First-principles data

tetragonal ordered W₀.₅Mo₀.₅Ge₀.₅Si₁.₅ in P4mm, tetragonal, neutral tungsten-on-silicon antisite (next to 4 Ge, 4 Mo, 1 Si and 1 W), 24-atom simulation cell, with respect to the elemental phases / r2SCAN (remark: doubtful: it includes the strain energy of another functional's geometry) / defect formation enthalpy ΔH_f 4.01 eV
orthorhombic Ir₂Pd₃(001) slab in Immm, orthorhombic, 6.8 Å slab / PBEsol / electronic DOS in a window of about ±0.2 eV centered on the Fermi energy 1.669 states/eV per atom
tetragonal WGe₂(100) slab in I4/mmm, tetragonal, 6.7 Å slab / PET-MAD-S 1.6 (machine-learned potential) / surface energy γ 2.07 J/m²
triclinic AlIn₃Ga₂As₆ in P1, triclinic / PBEsol / formation energy from the elements -0.26 eV/atom
tetragonal ordered InAs₀.₈Sb₀.₂(100) slab in I4̄m2, tetragonal, 8.8 Å slab / PBEsol / valence band maximum below the vacuum level 4.73 eV
Ga₆TeSe₅, 2D slab / HSE06@PBE / calculated bandgap energy 2.60 eV
Ga2AlAsSb2 in Imm2 / PET-MAD-S 1.6+D3(BJ) (machine-learned potential) / isotropic shear modulus μ (Hill approximation) 33.61 GPa / Young's modulus (Voigt–Reuss–Hill average) 84.44 GPa / ν (Hill average) 0.256 / Vickers hardness predicted by an empirical model 5.076 GPa / longitudinal wave speed c_L in a polycrystal 4.496 km/s / polycrystalline transverse sound velocity 2.574 km/s
monoclinic Ge₃SSeTe in Cm, monoclinic, neutral native sulfur interstitial, -1.5% biaxial (112̄0) strain, 24-atom supercell, elemental reference states / PBE / defect formation enthalpy ΔH_f 1.69 eV
monoclinic Ge₃STe₂(010) slab in Cm, monoclinic, 6.1 Å slab / HSE06 / calculated bandgap energy 0.81 eV
alpha-GeSe in Pnma, orthorhombic, 2D slab, 3-layer / LDA / valence band maximum below the vacuum level 4.76 eV [experimental value: GeSe (orthorhombic (GeS-type, Pnma)): ionisation energy 5.47 eV (photoemission)]
alpha-SnS(110) slab in Pnma, orthorhombic, 9.5 Å slab / LDA (remark: doubtful: it includes the strain energy of another functional's geometry) / surface energy γ 0.56 J/m²
monoclinic SiGe₂N₄ in P2₁/m, monoclinic / PBEsol / calculated bandgap energy 2.89 eV
NbMo in Cmmm, (100) surface, 8.0 Å film / AM05 (remark: doubtful: it includes the strain energy of another functional's geometry) / surface energy γ 3.40 J/m²
wurtzite MgTe(101̄0) slab, 4.0 Å slab / LDA / valence band maximum below the vacuum level 6.10 eV
WMo3Se8 in Pmm2 / r2SCAN / calculated largest spacing between adjacent energy levels near the Fermi level 0.975 eV / calculated ε(lowest unoccupied) − ε(highest occupied) 0.975 eV
InGaAlP3 in Cm, (010) surface, 3.9 Å film / PBE (remark: doubtful: it includes the strain energy of another functional's geometry) / surface energy γ 0.58 J/m²
L10 CoPt / CHGNet 0.3.0 (machine-learned potential) / V/N 13.4 Å^3/atom [experimental value: volume 13.34 Å³/atom (diffraction)]
monoclinic PtPdSe₂S₂ in P2₁/c, monoclinic / LDA / V/N 19.8 Å^3/atom
Zr in Cmcm / PBE / V/N 23.4 Å^3/atom [experimental value: Zr (Im-3m): volume 23.72 Å³/atom (diffraction)]
FeB-type MnB in Pnma, orthorhombic / PBE / electronic DOS in a window of about ±0.2 eV centered on the Fermi energy 0.539 states/eV per atom / spin polarization around the Fermi energy 28.51 % / largest atomic spin magnetic moment 1.871 μ_B
VCrP2Se8 in P1, neutral Cr-on-P antisite, 36-atom cell, from the pure elements / r²SCAN+rVV10 / defect formation enthalpy ΔH_f -0.49 eV
monoclinic Si₃GeCSn in Cm, monoclinic / PET-OMat-S (machine-learned potential) (remark: doubtful: the cell and its end members may not have kept one structure) / energy relative to the composition-weighted average of Si₃Ge₂Sn and Si₃C₂Sn in their Cm forms 36.55 meV per atom
trigonal Ge₁₁Si in P3m1, trigonal, neutral silicon-on-germanium antisite (site 7 of 11), calculated in a cell of 36 atoms / PBEsol / average nearest-neighbor outward relaxation at the defect site -0.040 Å / largest displacement magnitude among host-lattice atoms 0.042 Å
GeBi₂Te₄, 2D slab, +3% in-plane biaxial strain / PBE (remark: doubtful) / valence band maximum below the vacuum level 4.75 eV